{"compound": "Li8V9O12(AsO4)7", "space_group": "P1, #1", "method": "r²SCAN+U", "E_form [eV/atom]": -2.12}
{"compound": "TbMn2Ge2", "space_group": "I4/mmm, #139", "method": "PBE", "E_form [eV/atom]": -0.47}
{"compound": "ZnNiCo3O8", "space_group": "R3m, #160", "method": "r²SCAN+U", "E_form [eV/atom]": -1.10}
{"compound": "Li2Mn3F8", "space_group": "P-1", "method": "r²SCAN+U", "E_form [eV/atom]": -3.00}
{"compound": "elpasolite Rb2KCoF6", "system": "treated as non-magnetic", "method": "r²SCAN+U", "E_form [eV/atom]": -2.75}
{"compound": "Sc3Co3Ge2Si", "space_group": "P-62m", "method": "r2SCAN", "E_form [eV/atom]": -0.70}
{"compound": "CaNiSb", "space_group": "F-43m, #216", "method": "r2SCAN", "E_form [eV/atom]": -0.59}
{"compound": "Hg7Ga11Ge7P25", "space_group": "P1, #1", "method": "r2SCAN", "E_form [eV/atom]": -0.22}
{"compound": "AlBO3", "space_group": "C2/c, #15", "method": "PBEsol", "E_form [eV/atom]": -2.76}
{"compound": "RbPO3", "space_group": "Pnma, #62", "method": "r2SCAN", "E_form [eV/atom]": -2.44, "experiment": "RbPO3 (P21/c): formation enthalpy -1237 kJ/mol (298.15 K, National Bureau of Standards evaluation of decomposition pressures)"}
{"compound": "LuPt2In", "space_group": "Fm-3m", "method": "r2SCAN", "E_form [eV/atom]": -1.02}
{"compound": "NaAgI2", "space_group": "I41/amd, #141", "method": "r2SCAN", "E_form [eV/atom]": -0.86}
{"compound": "ZnMnSn2O6", "space_group": "R3, #146", "method": "r²SCAN+U", "E_form [eV/atom]": -1.89}
{"compound": "YCuW2O8", "space_group": "P-1, #2", "method": "r2SCAN", "E_form [eV/atom]": -2.46}
{"compound": "Rb2ZnMn2S4", "space_group": "P42/nnm, #134", "method": "r2SCAN", "E_form [eV/atom]": -1.22}
{"compound": "YCo2In", "space_group": "Pmma, #51", "system": "treated as non-magnetic", "method": "r2SCAN", "E_form [eV/atom]": -0.09}
{"compound": "MgFe6Ge4", "space_group": "R-3m", "method": "PBE", "E_form [eV/atom]": -0.11}
{"compound": "BiInSe3", "space_group": "R3m, #160", "method": "optB86b-vdW", "E_form [eV/atom]": -0.44}
{"compound": "Na4PdSe2S", "space_group": "Immm, #71", "method": "optB86b-vdW", "E_form [eV/atom]": -0.88}
{"compound": "Li2NiF4", "space_group": "Imma", "method": "r²SCAN+U", "E_form [eV/atom]": -2.80}
{"compound": "Ba2CoSb2", "space_group": "Ibam, #72", "method": "r²SCAN+rVV10", "E_form [eV/atom]": -0.82}
{"compound": "Cs3PtF", "space_group": "Cmcm", "method": "r2SCAN", "E_form [eV/atom]": -1.18}
{"compound": "UO2Cl2", "space_group": "Pnma, #62", "method": "r²SCAN+U", "E_form [eV/atom]": -2.53, "experiment": "formation enthalpy -1243.9 kJ/mol (298.15 K)"}
{"compound": "Na3AlCr2O6", "space_group": "Cm", "method": "PBE", "E_form [eV/atom]": -2.06}
{"compound": "Ba2NiUO6", "space_group": "Fm-3m, #225", "method": "r²SCAN+U", "E_form [eV/atom]": -2.94}
{"compound": "SrRhO3", "space_group": "Pnma", "method": "r2SCAN", "E_form [eV/atom]": -1.83}
{"compound": "K2BaSnTe4", "space_group": "I-42m, #121", "method": "r²SCAN+rVV10", "E_form [eV/atom]": -1.16}
{"compound": "Pb2ScOsO6", "space_group": "C2/m, #12", "method": "r2SCAN", "E_form [eV/atom]": -1.89}
{"compound": "LiYAs2", "space_group": "P4/nmm, #129", "method": "PBE", "E_form [eV/atom]": -1.01}
{"compound": "Ho3Ir2Cu4Si6", "space_group": "I4/mmm, #139", "method": "r2SCAN", "E_form [eV/atom]": -0.81}
{"compound": "KAuCl4", "space_group": "I4/mcm, #140", "method": "PBE", "E_form [eV/atom]": -0.95, "experiment": "KAuCl4 (P21/c): formation enthalpy -609 kJ/mol (isoperibol solution calorimetry)"}
{"compound": "TlV2O5", "space_group": "P4/n, #85", "method": "r2SCAN", "E_form [eV/atom]": -2.30}